Mo2SSe2Te (space group R3m, #160), (0001) plane strained biaxially by -2.4%; r2SCAN+D3(BJ)-ATM; E_strain: 17.27 meV atom⁻¹; average in-plane normal stress (+ tensile, − compressive): -5.661 GPa
Fr2Ag3I2Br3 (space group C2/m); PET-MAD-S 1.6 (machine-learned potential); E_form: -1.08 eV atom⁻¹
ZrPtSe2Te2 (space group P3m1, #156); rVV10; density of states N(E) averaged over approximately EF ± 0.2 eV: 0.236 states/eV per atom
PtZn2Si (space group P63/mmc); HSE06 hybrid DFT; E_form: -0.43 eV atom⁻¹
LuNi4Al (space group F-43m, #216); LDA (VWN); density of states N(E) averaged over approximately EF ± 0.2 eV: 0.749 states/eV per atom
Ag2In2SeS3 (space group C2), +1.5% biaxial strain in the (001) plane; HSE06 hybrid DFT; lowest zone-centre optic mode frequency (negative when imaginary): 37.29 cm^-1
AlInGa2N2As2 (space group Pm, #6), (001) plane strained biaxially by +4.5%; r2SCAN meta-GGA; E_strain: 43.97 meV atom⁻¹; average in-plane normal stress (+ tensile, − compressive): 8.629 GPa
GaAlPBi (space group P3m1, #156); DFT (PBEsol) (remark: without LO-TO splitting); highest Γ-point phonon frequency: 362 cm^-1
MgV2O5 (space group Cmcm); DFT-LDA (remark: doubtful: it includes the strain energy of another functional's geometry); E_form: -2.76 eV atom⁻¹
Sc2BAlN4 (space group P3m1, #156); DFT (PBEsol); volume per atom: 11.2 Å3/atom
ScRhCu2 (space group P4/mmm); DFT-LDA; E_form: -0.47 eV atom⁻¹
N2S3O (space group Cc, #9), under 2 GPa pressure; HSE06+D3(BJ); computed direct band gap: 3.144 eV
TeOF2 (space group P1, #1); r2SCAN+D3(BJ); lowest zone-centre optic mode frequency (negative when imaginary): 127.7 cm^-1
beta-GaSe (space group P63/mmc), +1.5% uniaxial strain along [1-100], other dimensions held; HSE06+D3; computed direct band gap: 1.787 eV; E_strain: 1.871 meV atom⁻¹; stress along the uniaxial loading direction (positive for tension): 1.443 GPa [experiment: unstrained GaSe (P63/mmc): smallest direct gap = 1.97 eV (powder, diffuse reflectance)]
Ca2AuCu (space group Fm-3m, #225); HSE06 hybrid DFT (remark: without LO-TO splitting); highest Γ-point phonon frequency: 204 cm^-1
CrMn2Ni (space group Fm-3m, #225); r2SCAN meta-GGA (remark: doubtful; without LO-TO splitting); highest Γ-point phonon frequency: 274 cm^-1
Sc2Zn (space group I4/mmm); OFR2; volume per atom: 20.4 Å3/atom
ullmannite-type IrBiTe; PET-MAD-S 1.6 (machine-learned potential); E_form: -0.30 eV atom⁻¹
Ti3SeO5 (space group P31m); DFT-LDA; hole conductivity effective mass (directional harmonic mean): 1.449 m₀
OsPdBi (space group F-43m, #216); PET-OMat-S (machine-learned potential); lowest zone-centre optic mode frequency (negative when imaginary): 138.1 cm^-1
RuCuBi2O6 (space group R3, #146), under 2 GPa pressure; r2SCAN meta-GGA (remark: not the ground state; without LO-TO splitting); highest Γ-point phonon frequency: 595 cm^-1
CsRbZnTe (space group F-43m); PBEsol+D3(BJ); bulk modulus B: 17 GPa
B2 TlY; DFT-LDA; volume per atom: 25.2 Å3/atom [experiment: volume = 26.39 Å³/atom (diffraction)]
Zn4S3Te (space group R3m, #160); PET-OMAD-S (machine-learned potential); lowest zone-centre optic mode frequency (negative when imaginary): 39.73 cm^-1